{"formula": "Ba₂RhGa", "sg": "No. 160", "xc": "r²SCAN+rVV10", "remark": "the magnetic order is undecided", "magnetic moment per atom [μ_B/atom]": 0.10}
{"formula": "Hf5TaC4", "sg": "C2/m", "case": "dilute Cl solute", "xc": "DFT (r2SCAN)", "solution energy of Cl on the C site [eV]": -0.65, "solution energy of Cl on the C site at saturation [eV]": 2.34, "ΔV per Cl-for-C substitution [Å^3]": 11.1}
{"formula": "Ta₁₁V₄", "sg": "No. 136", "xc": "DFT (r2SCAN)", "calculated density [g/cm3]": 14.24, "energy relative to the most stable decomposition products [meV per atom]": 40, "E_coh [eV atom⁻¹]": 7.10, "density of states at the Fermi energy [per eV per atom]": 0.79}
{"formula": "Mn₉Co₈Al₁₈As", "sg": "No. 12", "xc": "DFT (r2SCAN)", "formation energy [eV atom⁻¹]": -0.34}
{"formula": "CaMn2O4", "sg": "Pbcm", "xc": "r²SCAN+U", "cell volume per atom [A^3/atom]": 10.9, "observed": "volume = 10.91 Å³/atom (300 K, diffraction)"}
{"formula": "MnCo2Al4", "sg": "R-3m", "case": "(11-20) surface", "xc": "DFT (r2SCAN)", "vacuum work function [eV]": 4.67}
{"formula": "α'-Sr2SiO4", "sg": "Pnma", "xc": "r²SCAN+rVV10", "cell volume per atom [A^3/atom]": 13.7}
{"formula": "C₆H₄SBr₂", "sg": "No. 14", "xc": "r²SCAN+rVV10", "formation energy [eV atom⁻¹]": 0.11}
{"formula": "K₂LiGaAs₂", "sg": "No. 72", "xc": "G0W0 with spin-orbit coupling", "computed E_gap [eV]": 2.23}
{"formula": "Ba12SrAu7", "sg": "R-3", "xc": "DFT (r2SCAN)", "magnetic moment per atom [μ_B/atom]": 0.00}
{"formula": "Sr₂Sb₂O₇", "sg": "No. 74", "xc": "hybrid DFT (HSE06)", "computed direct band gap [eV]": 3.74}
{"formula": "Cd2Sb2O7", "sg": "Fd-3m", "xc": "r²SCAN+rVV10", "calculated density [g/cm3]": 7.12, "energy relative to the most stable decomposition products [meV per atom]": -57, "E_coh [eV atom⁻¹]": 4.17}